1. α-PbO [P4/nmm]: LDA theoretical band gap 1.0 eV [experiment: band gap 1.9 eV (litharge (α, tetragonal))]
2. BaSrAgBi [F-43m]: HISS theoretical band gap 0.3 eV
3. Ba<sub>2</sub>GaTaO<sub>6</sub> [Fm-3m, cubic]: DD-r²SCANH theoretical band gap 6.4 eV
4. ZnSb<sub>2</sub> [Immm, orthorhombic], at the lattice parameters of MgSb<sub>2</sub>: HSE theoretical band gap 0.0 eV
5. SrMgF<sub>4</sub> (strontium magnesium fluoride) [I4<sub>1</sub>/a, tetragonal]: HSE theoretical band gap 9.0 eV
6. TiS<sub>3</sub> (titanium trisulfide) [P2<sub>1</sub>/m, monoclinic]: ωB97X theoretical band gap 5.7 eV [experiment: band gap 1.3 eV]
7. Ag<sub>2</sub>CdGeS<sub>4</sub> [I-4, tetragonal], +2.25% equibiaxial strain in (001): r²SCAN theoretical band gap 1.2 eV [experiment: unstrained Ag2CdGeS4 (orthorhombic, Pna2_1, Pna21): band gap 2.32 eV]
8. SnTiO<sub>3</sub> [P2<sub>1</sub>/m, monoclinic], at the lattice parameters of PbTiO<sub>3</sub>: CAM-B3LYP theoretical band gap 6.2 eV [experiment: unstrained SnTiO3 (R-3): band gap 1.82 eV (powder, diffuse reflectance)]
9. YRu<sub>2</sub>Ga<sub>3</sub> [P6/mmm, hexagonal]: HSE theoretical band gap 0.0 eV
10. YCdSi [P-62m, hexagonal], at the lattice parameters of YAgSi: r²SCAN theoretical band gap 0.0 eV
11. HgZn<sub>5</sub>S<sub>4</sub>Se<sub>2</sub> [P3m1, trigonal]: HSE theoretical band gap 1.9 eV
12. Sr2La2O2S3 [C2/m]: DD-r²SCANH+SOC theoretical band gap 4.0 eV
13. PdNiO2 [R-3m]: HSE (remark: doubtful: the run may have ended in a false, metastable or unconverged electronic or spin state) theoretical band gap 0.0 eV
14. MgIr2Ga [P4/mmm]: HSE theoretical band gap 0.0 eV
15. CdBe<sub>2</sub>S<sub>2</sub>Se [Imm2, orthorhombic], -1.6% [100] uniaxial strain: HSE theoretical band gap 2.5 eV
16. CuMn2InS4 [I-42m], on the lattice of CuMn2InSe4: B3LYP theoretical band gap 2.2 eV
17. YNi [Pm-3m, cubic]: HSE theoretical band gap 0.0 eV
18. HfSnPtSe<sub>6</sub> [R3, rhombohedral], +2.4% equibiaxial strain in (0001): HSE06+D3(BJ) theoretical band gap 0.7 eV
19. Sc<sub>2</sub>InGaN<sub>4</sub> [R3m, rhombohedral]: HSE theoretical band gap 2.1 eV
20. Cu3Au-type HfPt<sub>3</sub>: LAK theoretical band gap 0.0 eV
21. YNbS<sub>4</sub> [C2/c, monoclinic]: GW (G₀W₀@r²SCAN) theoretical band gap 1.1 eV
22. Pt<sub>4</sub>Te<sub>4</sub>SSe<sub>3</sub> [Cm, monoclinic]: HSE theoretical band gap 0.0 eV
23. Pt<sub>4</sub>SO<sub>3</sub> [I-42m, tetragonal]: AM05 theoretical band gap 0.0 eV
24. Na<sub>2</sub>YBiTe<sub>4</sub> [P2/m, monoclinic]: DD-PBE0 theoretical band gap 1.9 eV